Simulation summary

| compound | space group | case | theory | remark | result | experimental value |
|---|---|---|---|---|---|---|
| Al$_{5}$CuS$_{2}$Se$_{6}$ | R3m | - | r2SCAN meta-GGA | - | volume 20.0 Å³/atom | - |
| Hf$_{5}$Te$_{4}$ | I4/m | shear strain of +3% between the [001] and [100] directions | DFT (PBEsol) | - | density of states within about 0.2 eV of the Fermi level 0.528 states/eV per atom; energy relative to the unstrained cell 3.912 meV/atom; shear stress 1.784 GPa | - |
| HgS$_{7}$Zn$_{6}$ | R3m | - | PET-MAD-S 1.6 (machine-learned potential) | - | lowest optical phonon at the zone centre (negative if imaginary) 21.72 cm⁻¹ | - |
| As$_{6}$LaY$_{5}$ | C2/m | -1% isotropic strain within the (010) plane | r2SCAN meta-GGA | - | density of states within about 0.4 eV of the Fermi level 0.088 states/eV per atom; energy relative to the unstrained cell 2.798 meV/atom; mean in-plane stress, positive in tension -1.723 GPa | - |
| 1T-titanium diselenide | - | +0.75% strain applied along the [1$\bar{1}$00] axis | r2SCAN+D3(BJ) | - | reflectance at 589 nm 38.91 %; refractive index at 589 nm 2.047; extinction coefficient at 589 nm 2.029; refractive index at 193 nm 1.038; extinction coefficient at 193 nm 1.629 | unstrained TiSe2 (P-3m1): refractive index 5.92 |
| C4H8Cl2N8Zn | P21/c | at 3 GPa | r2SCAN+rVV10 | - | volume 9.9 Å³/atom | C4H8Cl2N8Zn (P21/c) at ambient pressure: volume 12.12 Å³/atom (293 K, diffraction) |
| HfInS$_{2}$ | R$\bar{3}$m | - | PET-OMat-S (machine-learned potential) | - | shear modulus (Hill average) 13.52 GPa; Young's modulus (Hill average) 36.36 GPa; elastic constant C11 90.53 GPa; elastic constant C12 29.12 GPa; elastic constant C13 12.74 GPa; elastic constant C33 68.59 GPa | - |
| HfNbPtS6 | P3m1 | - | r2SCAN+D3(BJ) | - | computed band gap 0.00 eV | - |
| Ir$_{2}$MgN$_{6}$ | Cmmm | - | MACE-MPA-0 (machine-learned potential) | without LO-TO splitting | highest zone-center phonon frequency 767 cm-1 | - |
| LuV$_{2}$ | P6/mmm | - | DFT (PBEsol) | - | density 8.939 g/cm³; mean distance to the nearest neighbour 2.710 Å; lattice constant a 4.499 Å; lattice constant c 2.934 Å; mean distance from the Lu site to its 2 nearest neighbours 2.934 Å | - |
| AlBGaP$_{3}$ | Imm2 | - | r2SCAN meta-GGA | - | density 3.213 g/cm³; mean distance to the nearest neighbour 2.203 Å; lattice constant a 3.599 Å; lattice constant b 3.617 Å; lattice constant c 15.92 Å; mean distance from the Ga site to its 4 nearest neighbours 2.310 Å | - |
| C$_{10}$H$_{2}$F$_{4}$O$_{2}$Te | P$\bar{1}$ | - | r2SCAN+D3(BJ) | doubtful | hole mass (harmonic mean over directions) 5.113 m_e | - |